{"formula": "FeOCl·H₂O", "sg": "P-1", "xc": "r²SCAN+rVV10", "mean atomic volume [Å³ per atom]": 11.4}
{"formula": "CsNa₂H₃", "sg": "Immm", "xc": "r2SCAN meta-GGA", "mean atomic volume [Å³ per atom]": 19.6}
{"formula": "Li3AuSe2", "sg": "P42/mcm", "xc": "r2SCAN meta-GGA", "mean atomic volume [Å³ per atom]": 20.1}
{"formula": "Hf₂WO₆", "sg": "Cmmm", "xc": "r2SCAN meta-GGA", "mean atomic volume [Å³ per atom]": 12.2}
{"formula": "CeNiSi", "sg": "I4₁md", "xc": "r2SCAN meta-GGA", "mean atomic volume [Å³ per atom]": 18.9}
{"formula": "Ba₂ZnB₆O₁₂", "sg": "P-1", "experiment": "volume = 12.31 Å³/atom (diffraction)", "xc": "r2SCAN meta-GGA", "mean atomic volume [Å³ per atom]": 12.3}
{"formula": "Mn₂Co₄GeSi", "sg": "R-3m", "xc": "r2SCAN meta-GGA", "mean atomic volume [Å³ per atom]": 11.2}
{"formula": "K₂LiAlN₂", "sg": "Ibam", "xc": "r2SCAN meta-GGA", "mean atomic volume [Å³ per atom]": 14.4}
{"formula": "GdSbO₄", "sg": "I4₁/a", "xc": "r²SCAN+rVV10", "mean atomic volume [Å³ per atom]": 12.9}
{"formula": "Rb2MgI4", "sg": "I4/mmm", "xc": "r²SCAN+rVV10", "mean atomic volume [Å³ per atom]": 42.5}
{"formula": "Sc₃Tl₂", "sg": "Immm", "xc": "r2SCAN meta-GGA", "mean atomic volume [Å³ per atom]": 23.4}
{"formula": "cubic SnO₂", "sg": "Pa-3", "experiment": "SnO2 (P42/mnm): volume = 11.92 Å³/atom (diffraction)", "xc": "HSE06 hybrid DFT", "mean atomic volume [Å³ per atom]": 11.0}
{"formula": "Sr₂NiFeN₂", "sg": "P4₂/mnm", "xc": "r2SCAN meta-GGA", "mean atomic volume [Å³ per atom]": 17.2}
{"formula": "Ba2InBSe5", "sg": "Pmc21", "xc": "r2SCAN meta-GGA", "mean atomic volume [Å³ per atom]": 30.4}
{"formula": "Ca₂BC₂N₂(CN)", "sg": "Cm", "xc": "r2SCAN meta-GGA", "mean atomic volume [Å³ per atom]": 15.6}
{"formula": "VBO₃", "sg": "Pnma", "experiment": "VBO3 (R-3c): volume = 8.64 Å³/atom (diffraction)", "xc": "DFT (PBE)", "mean atomic volume [Å³ per atom]": 9.4}
{"formula": "LiGeIrO₄", "sg": "Imma", "xc": "r2SCAN meta-GGA", "mean atomic volume [Å³ per atom]": 10.7}
{"formula": "KCuZnP₄", "sg": "Fdd2", "xc": "DFT (PBE)", "mean atomic volume [Å³ per atom]": 19.6}
{"formula": "cristobalite-like GeSe2", "sg": "I-42d", "xc": "HSEsol", "mean atomic volume [Å³ per atom]": 27.0}
{"formula": "K₂Lu₂MnO₅", "sg": "P3m1", "xc": "r2SCAN meta-GGA", "mean atomic volume [Å³ per atom]": 14.7}
{"formula": "FeTaO4", "sg": "P2/c", "xc": "r²SCAN+U", "mean atomic volume [Å³ per atom]": 12.4}
{"formula": "Re₈In₂P", "sg": "P4/mmm", "xc": "r2SCAN meta-GGA", "mean atomic volume [Å³ per atom]": 15.9}
{"formula": "Cs₂CaFeHf₂F₁₄", "sg": "Amm2", "xc": "r²SCAN+U", "mean atomic volume [Å³ per atom]": 16.1}
{"formula": "Rb₂BaCr₂O₈", "sg": "R-3m", "xc": "r2SCAN meta-GGA", "mean atomic volume [Å³ per atom]": 16.6}